First-principles data

When SmScO3 [Pnma] is calculated with RPBE (remark: 4f levels left out), the calculated band gap is 4.4 eV. As measured, SmScO3 (Pnma) has an optical gap of 5.55 eV (from extrapolating the direct absorption edge, at an unstated temperature, by spectroscopic ellipsometry, on a film).

We ran MS2 on K2NiF4-type RuSr$_{2}$O$_{4}$ and found that its elastic constant C33 is 247 GPa, its elastic constant C44 is 63.9 GPa and its elastic constant C66 is 50.6 GPa. As measured, it has a C33 of 257.2 GPa (tetragonal layered perovskite, single crystal, 4 K, resonant ultrasound spectroscopy), a C44 of 69.5 GPa (tetragonal layered perovskite, single crystal, 4 K, resonant ultrasound spectroscopy) and a C66 of 65.5 GPa (tetragonal layered perovskite, single crystal, 4 K, resonant ultrasound spectroscopy).